[PBE] Li4In2PbSn [R-3m, No. 166]: density ρ = 5.903 g/cm3, mean nearest-neighbour distance = 2.956 angstrom, a-axis lattice constant = 4.877 angstrom, cell parameter along the c axis = 23.90 angstrom, average distance from the In site to its 14 nearest neighbors = 3.185 angstrom
[PBE] PbSi7C8 [P3m1] (remark: doubtful: it includes the strain energy of another functional's geometry): enthalpy of formation = 0.1 eV/atom
[r2SCAN+rVV10] CdH2O2 [P-3m1, No. 164]: volume = 10 Å³ per atom [experiment: CdH2O2 (Cm): volume = 9.85 Å³/atom (diffraction)]
[PBEsol] SrSc2SnO6 [R32, No. 155]: lowest zone-center optical phonon frequency (negative if imaginary) = -184.4 cm^-1
[PBEsol] 3C-GaP, at 4 GPa: VRH shear modulus G = 54.81 GPa, modulus of elasticity (Hill average) = 139.5 GPa, c11 = 151.9 GPa, c12 = 77.13 GPa, c44 = 70.85 GPa [experiment: GaP (F-43m) at ambient pressure: shear modulus = 56.5 GPa, Young's modulus = 140 GPa, C11 = 140.5 GPa (quoted from Yogurtcu et al. 1981), C12 = 62.4 GPa, C44 = 70.47 GPa (single crystal, 300 K)]
[r2SCAN] Si3C [P-4m2, No. 115]: average DOS within approximately ±0.2 eV of the Fermi level = 0.085 states/eV per atom
[SCAN] GeC2O6 [C2, No. 5]: calculated band-gap energy = 4.7 eV
[PBEsol] Pt8GeSi7 [Cm], -0.5% biaxial strain in the (010) plane: volume = 15 Å³ per atom
[r2SCAN] GeSb2S4, 2D form (remark: doubtful): conduction band minimum below the vacuum level = 4.9 eV
[LDA] Ga3AlN2AsP [Cm, No. 8], -1.5% biaxial strain in the (010) plane: average DOS within approximately ±0.2 eV of the Fermi level = 0.086 states/eV per atom, elastic strain energy = 4.776 meV atom⁻¹, half-trace of the in-plane stress tensor (compression negative) = -3.442 GPa
[PBE+U] GdV2Fe10 [Immm, No. 71]: a-axis lattice constant = 4.680 angstrom, b = 8.456 angstrom, cell parameter along the c axis = 8.528 angstrom
[HSE03] half-Heusler TbNiSb: calculated band-gap energy = 0.3 eV
[vdW-DF-cx] ScAg2 [P6/mmm, No. 191], at 3 GPa: average DOS within approximately ±0.2 eV of the Fermi level = 0.932 states/eV per atom, average band velocity magnitude at EF = 4.126 10⁵ m/s
[r2SCAN] cubic Cs3AlF6 [Fm-3m, No. 225], +1% uniaxial strain along [111]: elastic strain energy = 0.095 meV atom⁻¹, uniaxial normal stress (compression negative) = 0.142 GPa
[PBEsol] RhAl7 [Pmmm]: calculated band-gap energy = 0.0 eV
[PBEsol] SrMgTi2O6 [Fm-3m, No. 225]: volume = 11 Å³ per atom